Crystal & Space group & System & Method & Remark & Result & measured \\
\hline
K2SCl6 & Fm-3m & - & HSE06 & - & calculated direct band gap 3.020 eV & - \\
Hf2PtPd & P4/mmm & - & HISS & - & calculated bandgap energy 0.00 eV & - \\
NiAlAs & F-43m & - & SCAN & - & calculated bandgap energy 0.00 eV & - \\
LiMn3S4F2 & P-3m1 & +2% uniaxial strain along [11-20] & rVV10 & - & atomic volume 16.2 Å³/atom & - \\
HfNi2Si2 & I4/mmm & at 5 GPa & PBEsol+DMFT & - & max. long-lived d moment (PM state) 0.054 μ_B; largest instantaneous d-shell magnetic moment 0.959 μ_B; quasiparticle mass renormalisation 1.130 & - \\
ordered In0.5Al0.5N & R3m & -0.8% biaxial strain in the (10-10) plane & evGW0@r²SCAN & - & calculated bandgap energy 1.98 eV & In0.5Al0.5N (alloy, wurtzite, P63mc): optical gap 2.56 eV (film, sputtered on sapphire, degenerate n-type 10^20-10^21 cm-3, Burstein-Moss shifted) \\
ordered Mg0.5Cd0.5O & R-3m & - & PBEsol+D3(BJ) & - & atomic volume 10.9 Å³/atom & - \\
In2Ga2NSb3 & P3m1 & on the lattice of In2Al2NSb3 & SCAN+rVV10 & - & electronic DOS in a window of about ±0.2 eV centered on the Fermi energy 0.160 states/eV per atom & - \\
ordered Pt4Sn0.5Ge0.5 & C2/m & - & PBEsol & - & softest optical mode frequency at q = 0 (negative if unstable) 48.46 cm^-1 & - \\
Cu2HgTiS4 & I-42m & - & HSE06 & - & atomic volume 20.5 Å³/atom & - \\
MgGeN2 & P3m1 & - & GLLB-SC & - & electron effective mass 0.19 mₑ & - \\
Ga2SeTe2 & Imm2 & +2% biaxial strain in the (001) plane & HSE06 & - & calculated direct band gap 1.847 eV & unstrained Ga2SeTe2 (defect zincblende, vacancies without long-range order, F-43m): band gap 1.27 eV (optical transmission and reflectance) \\
AgCuIn2S4 & I-4 & - & HSE06 & - & ΔHf -0.60 eV/atom & - \\
LiAlSiSe4 & I-4 & - & PBEsol & - & bulk modulus 30 GPa & - \\
Na5PS & P4/mmm & - & PBEsol & without LO-TO splitting & highest Γ-point phonon frequency 237 cm^-1 & - \\
A15 Ta3Au & - & +1% uniaxial strain along [001], other dimensions held & HSE12s & without LO-TO splitting & highest Γ-point phonon frequency 251 cm^-1 & - \\
CaO & Pm-3m & - & AFQMC & - & bulk modulus 124 GPa & bulk modulus 130 GPa (B2, 298 K, high-pressure phase, extrapolated to zero pressure, X-ray compression) \\
ZrNi4Sn & F-43m & on the lattice of ZrNi4Zn & HSE12+SOC & - & electronic DOS in a window of about ±0.2 eV centered on the Fermi energy 0.545 states/eV per atom & - \\
AuMg2AlTe4 & I-42m & at 1.5 GPa & HSE06 & - & calculated direct band gap 2.204 eV & - \\
Ti4ZrN4 & I4/m & -1.5% biaxial strain in the (001) plane & r²SCAN & without LO-TO splitting & highest Γ-point phonon frequency 607 cm^-1 & - \\
TiO2(B) & - & - & r²SCAN & - & calculated direct band gap 3.400 eV & TiO2 (anatase, I41/amd): smallest direct gap 3.98 eV (experiment quoted from earlier work) \\
NaBiTi2O6 & Imm2 & on the lattice of NaBiHf2O6 & r²SCAN+D3(BJ)-ATM & - & softest optical mode frequency at q = 0 (negative if unstable) -34.76 cm^-1; average high-frequency dielectric constant 5.279; mean long-wavelength refractive index 2.298 & Na0.5Bi0.5TiO3 (alloy, R3c): refractive index 2.346 (film, at 2066 nm, ellipsometry) \\
MgAg2PbSe4 & I-42m & - & MACE-MPA-0 (machine-learned potential) & - & atomic volume 29.0 Å³/atom & - \\
Au2CdGeS3Se & Cm & - & optPBE-vdW & - & atomic volume 24.8 Å³/atom & - \\